HSE06 predicts that AcCuF₆ (space group C2/m, monoclinic) (under 5 GPa) has a lattice constant a of 6.093 Å, a lattice constant b of 7.049 Å, a lattice constant c of 4.657 Å, a density of 6.890 g/cm³, a mean distance to the nearest neighbour of 1.953 Å and a shortest distance from Ac to its first shell of neighbours of 2.614 Å.

r2SCAN gives TiTaInC (space group P63mc) a density of states within about 0.2 eV of the Fermi level of 0.320 states/eV per atom.

r2SCAN predicts that Ge₅S₂SnTe₄ (space group Cm, monoclinic) (uniaxial [100] strain of -2%) has a lattice constant a of 18.57 Å, a lattice constant b of 4.084 Å and a lattice constant c of 8.819 Å.

r2SCAN gives ScAl2CNO (space group R-3m) (+3% uniaxial strain along [11-20], other dimensions held) (remark: without LO-TO splitting) a top optical phonon of 759 cm-1.

PBEsol predicts that B2 AlPd (+2.25% [110]/[001] shear strain) has a lowest optical phonon at the zone centre (negative if imaginary) of 223.2 cm⁻¹.

MACE-MPA-0 (machine-learned potential) predicts that Cd₃MgSe₃Te (space group P3m1, trigonal) has a shear modulus (Hill average) of 14.01 GPa, a Young's modulus (Hill average) of 37.51 GPa, an elastic constant C11 of 58.65 GPa, an elastic constant C12 of 32.20 GPa, an elastic constant C13 of 25.49 GPa and an elastic constant C33 of 65.46 GPa.

HSE06 predicts that Ga₂Ir₂Sc (space group I4/mmm, tetragonal) has an energy of formation of -0.7 eV/atom.

PBEsol gives CsPbIrH6 (space group P3m1) an elastic Debye temperature of 172.0 K.

Experiment gives Na2SnTeO6 (P21/c) a volume of 11.35 Å³/atom (diffraction). r2SCAN gives Na2SnTeO6 (space group R3) a volume of 13 Å³/atom.

r2SCAN gives Mg2PbSiPAs3 (space group P1) a lowest optical phonon at the zone centre (negative if imaginary) of 66.90 cm⁻¹.

PET-OMat-S (machine-learned potential) predicts that GaN₄Sc₂Y (space group Cmmm, orthorhombic) (-1.6% isotropic strain within the (001) plane) has a lowest optical phonon at the zone centre (negative if imaginary) of 80.80 cm⁻¹.

HSE06 gives Co₄HfMo (space group F4̄3m, cubic) a density of states within about 0.2 eV of the Fermi level of 1.101 states/eV per atom.

PBEsol gives KMgSb (space group P63/mmc) (remark: without LO-TO splitting) a top optical phonon of 273 cm-1.

r2SCAN gives AlInScY (space group P4mm, tetragonal) a lattice constant a of 3.560 Å, a lattice constant c of 7.195 Å, a density of 5.019 g/cm³ and a mean distance to the nearest neighbour of 3.030 Å.

PBEsol predicts that AlC₂Mo₄Sn (space group P6̄m2, hexagonal) (cell parameters taken from Nb₄AlSnC₂) has a density of states within about 0.2 eV of the Fermi level of 0.737 states/eV per atom.

PBEsol predicts that Ga₂O₄ScSe₂Y (space group I4mm, tetragonal) has an energy of formation of -2.2 eV/atom.